In2Bi2Se5 (space group P-3m1), neutral antisite In on the Se sublattice (next to 3 Bi and 3 In), 36-atom cell, μ_i = μ_i(pure element)
functional: r2SCAN+D3(BJ)-ATM
formation enthalpy: 1.62 eV

vacancy-ordered double perovskite cesium zirconium chloride
functional: mTASK
theoretical direct gap E_g,dir: 5.234 eV
expt.: Cs2ZrCl6 (Fm-3m): optical gap 4.77 eV (nanostructure, UV-visible absorption onset)

MgPb4S2Se3 (space group R3m), (11-20) surface, 4.2 Å film
functional: r2SCAN meta-GGA
remark: doubtful: the cells may differ in a second way, such as a distortion that only some of them made, so their differences needn't come from the stated change
γ_surf: 0.20 J/m2

Mg2CuPt11Ga2 (space group Cm), near configuration
functional: PET-OMat-S (machine-learned potential)
pair binding energy (negative = bound): -0.124 eV

YGaAl2 (space group P4/mmm), In substituting for Al, 1 in 16
functional: GGA-PBEsol
energy of substitution: 0.10 eV

Y2ZrIr3 (space group P63/mmc), (10-10) surface, 4.9 Å film
functional: HSEsol
density of states N(E) averaged over approximately E_F ± 0.2 eV: 0.711 states/eV per atom

WMo2Ge3Si3 (space group Cm), substitutional Nb impurity at the Mo site (next to 6 Ge and 4 Si), sublattice concentration 1/6
functional: DFT-LDA
density of states N(E) averaged over approximately E_F ± 0.4 eV: 0.233 states/eV per atom

RbUAuTe3 (space group Cmcm), (110) facet, slab thickness = 8.3 Å
functional: GGA-PBEsol
⟨d_NN⟩: 2.882 Å
height difference between the highest and lowest nuclei in the film: 7.207 Å
shortest interatomic contact: 2.629 Å

layered perovskite distrontium ruthenate (space group I4/mmm), substitutional Na impurity at the Sr site, sublattice concentration 1/10
functional: vdW-DF2
density of states N(E) averaged over approximately E_F ± 0.4 eV: 0.496 states/eV per atom

c-Zr3N4 (space group I-43d)
functional: TM
theoretical largest energy gap near the Fermi level: 0.747 eV
theoretical gap between the highest occupied and lowest unoccupied levels: 0.747 eV
expt.: band gap 1.6 eV (cubic (c-Zr3N4))

MgRuAs (space group P4/nmm), neutral vacant Mg site, 24-atom cell, μ_i = μ_i(pure element)
functional: r2SCAN meta-GGA
formation enthalpy: 0.69 eV

Pb2SeTe (space group C2/m), (010) facet, slab thickness = 11.1 Å
functional: GGA-PBEsol
γ_surf: 0.43 J/m2

KInH (space group R-3m), substitutional Ba impurity at the K site, sublattice concentration 1/8
functional: SCAN
remark: doubtful: it includes the strain energy of another functional's geometry
energy of substitution: -0.29 eV

Zr2Co2Al (space group P4/mbm), (100) facet, slab thickness = 6.9 Å
functional: GGA-PBEsol
theoretical band gap: 0.00 eV

Ba3Ag2Sn2 (space group C2/m), (010) facet, slab thickness = 9.9 Å
functional: AM05
density of states N(E) averaged over approximately E_F ± 0.2 eV: 0.561 states/eV per atom

Cd8SSeTe6 (space group R3m), neutral S-on-Te antisite (site 4 of 6), 48-atom cell, from the pure elements
functional: PET-OMAD-S (machine-learned potential)
formation enthalpy: -0.40 eV